DFT results

LAK gives tetragonal CdPbS2 (space group P4/mmm, no. 123) a density of electronic states g(E) within roughly 0.2 eV on either side of the Fermi level of 0.077 states/eV per atom.
r2SCAN gives monoclinic ordered K0.5Na0.5SbO2 (space group C2, no. 5) a ρ of 4.212 g/cm3, a ⟨d_NN⟩ of 2.100 angstrom, a lattice constant a of 7.533 angstrom, a lattice parameter b of 8.780 angstrom, a c-axis lattice parameter of 5.526 angstrom and a lattice parameter β (conventional cell) of 127.1 deg.
HSE06 predicts that orthorhombic Pb2MnO3 (space group Immm, no. 71) (remark: not the ground state) has a volume per atom of 15.7 Å^3/atom.
r2SCAN gives hexagonal Hf3ZrTi2N6 (space group P-6m2, no. 187) a phonon contribution to the basal-plane electrical resistivity at 300 K of 37.81 uOhm cm, a phonon contribution to the c-axis resistivity at 300 K of 13.56 uOhm cm, an e-ph coupling constant of 0.441 and a mean free path of electrons at 300 K of 6.805 nm.
PBEsol predicts that GeSn10C (space group P3m1) has a density of electronic states g(E) within roughly 0.4 eV on either side of the Fermi level of 0.200 states/eV per atom, a shear modulus (VRH average) of 19.92 GPa, a modulus of elasticity (Hill average) of 52.27 GPa, an elastic modulus C11 of 70.43 GPa, an elastic modulus C12 of 34.90 GPa and an elastic modulus C13 of 29.03 GPa.
LDA gives rhombohedral BaIr2Ni (space group R3m, no. 160) a density of electronic states g(E) within roughly 0.2 eV on either side of the Fermi level of 1.005 states/eV per atom and a Fermi-surface average of v_F of 1.137 10⁵ m/s.
PET-OMAD-S (machine-learned potential) predicts that AgCuSb (space group F-43m) has a formation energy from the elements of 0.23 eV per atom.
LDA predicts that B2 VRu (space group Pm-3m, no. 221) has a volume per atom of 12.9 Å^3/atom. Experimentally, it has a volume of 13.50 Å³/atom (diffraction).
HSE06 gives NbMo (space group C2/m) a calculated band-gap energy of 0.00 eV.
PBEsol gives monoclinic Ag3SnF7 (space group Cm, no. 8) (remark: doubtful) a hole effective mass m_h* harmonically averaged over directions of 6.259 mₑ.
HSE06 predicts that monoclinic La3YO8 (space group Cm, no. 8) (in the unit cell of YLu3O8) has a calculated direct band gap of 5.497 eV.
LDA gives orthorhombic CaCd2Zn2Te5 (space group Imm2, no. 44) a calculated direct band gap of 1.082 eV.
r2SCAN predicts that CsKLi2Te2 (space group P-3m1) has a volume per atom of 33.6 Å^3/atom.
r2SCAN gives orthorhombic ordered Cd0.25Zn0.75Te (space group Pmm2, no. 25) a formation energy from the elements of -0.56 eV per atom.
r2SCAN gives tetragonal Sr2SeH2 (space group I4/mmm, no. 139) a minimum optical phonon frequency ω_min at the Γ point (imaginary modes negative) of 98.98 1/cm, a mean clamped-ion dielectric constant of 4.556, a directionally averaged long-wavelength refractive index of 2.134 and a n_e − n_o of 0.002.
r2SCAN predicts that rhombohedral ordered Mg0.25Cd0.25Zn0.5S (space group R3m, no. 160) has a static dielectric constant κ of 8.3.